{"compound": "Hf2 Pt1 V3", "space_group": "#166", "system": "+1.5% uniaxial strain along [0001]", "method": "HSEsol+SOC", "calculated band gap [eV]": 0.00}
{"compound": "Cd2 Mg1 Se1 Te2", "space_group": "#44", "method": "HISS+SOC", "calculated band gap [eV]": 1.90}
{"compound": "Ag2 Si2 Sr1", "space_group": "#139", "system": "on the lattice of SrAg2Zn2", "method": "MS-PBEl", "calculated band gap [eV]": 0.00}
{"compound": "ordered AlP0.2Sb0.8", "space_group": "#82", "system": "+2.4% biaxial strain in the (001) plane", "method": "LAK", "calculated band gap [eV]": 1.55}
{"compound": "Br6 Cs1 I1", "space_group": "#166", "method": "EV93", "calculated band gap [eV]": 1.47}
{"compound": "Al2 O11 Si3 Sn1", "space_group": "#1", "method": "rVV10", "calculated band gap [eV]": 2.04}
{"compound": "elemental nitrogen", "space_group": "#15", "system": "at 4 GPa", "method": "HISS", "calculated band gap [eV]": 9.97, "lab value": "N2 (Pa-3): optical gap = 8.5 eV (film, 6 K, VUV absorption)"}
{"compound": "HfZrSe3Te", "space_group": "P3m1", "system": "-0.75% uniaxial strain along [1-100]", "method": "rVV10", "calculated band gap [eV]": 0.00}
{"compound": "Ir1 Sr1 Zn2", "space_group": "#160", "system": "-1.5% biaxial strain in the (0001) plane", "method": "r²SCAN", "calculated band gap [eV]": 0.00}
{"compound": "ceria (cerium(IV) oxide)", "space_group": "#225", "system": "-1% biaxial strain in the (001) plane", "method": "LAK", "calculated band gap [eV]": 2.18, "lab value": "unstrained CeO2 (cubic, Fm-3m): band gap = 3.2 eV"}
{"compound": "Hg2 Pb1 S1 Se1 Te1", "space_group": "#4", "method": "r²SCAN", "calculated band gap [eV]": 1.32}
{"compound": "Ag1 Ga1 Mg1 Te3", "space_group": "#8", "method": "HSE", "calculated band gap [eV]": 1.03}
{"compound": "Ga1 K1 S3 Se1 Sn1", "space_group": "#1", "method": "HSE", "calculated band gap [eV]": 3.09}
{"compound": "Ca2 Zn1", "space_group": "#140", "method": "r²SCAN", "calculated band gap [eV]": 0.00}
{"compound": "Al2 Ga2 N3 P1", "space_group": "#8", "method": "HSE", "calculated band gap [eV]": 0.59}
{"compound": "Cl6 In2 La1 Rb1", "space_group": "#146", "method": "r²SCAN", "calculated band gap [eV]": 3.66}
{"compound": "SrMg3O4", "space_group": "Pm-3m", "method": "OFR2", "calculated band gap [eV]": 2.29}
{"compound": "O6 Sc2 Sn1 Sr1", "space_group": "#146", "system": "on the lattice of Sc2CaSnO6", "method": "MGGAC", "calculated band gap [eV]": 4.41}
{"compound": "Li8PoTe3", "space_group": "Pm-3m", "method": "GGA-PBEsol", "calculated band gap [eV]": 2.06}
{"compound": "F6 Hg1 Li1 Rb1", "space_group": "#149", "method": "LDA+U", "remark": "doubtful: a missing or small moment may come from starting with too little spin, or none", "calculated band gap [eV]": 0.00}
{"compound": "L21 Cu2ZnAl", "space_group": "Fm-3m", "method": "vdW-DF-cx", "calculated band gap [eV]": 0.00}
{"compound": "MoWAl", "space_group": "Fmm2", "system": "on the lattice of TiWAl", "method": "r²SCAN", "calculated band gap [eV]": 0.00}
{"compound": "Sr2BeAs2", "space_group": "Cmc21", "system": "on the lattice of Sr2BeP2", "method": "HSE", "calculated band gap [eV]": 0.00}
{"compound": "Mg1 O1 Zr3", "space_group": "#221", "method": "HSE12", "calculated band gap [eV]": 0.00}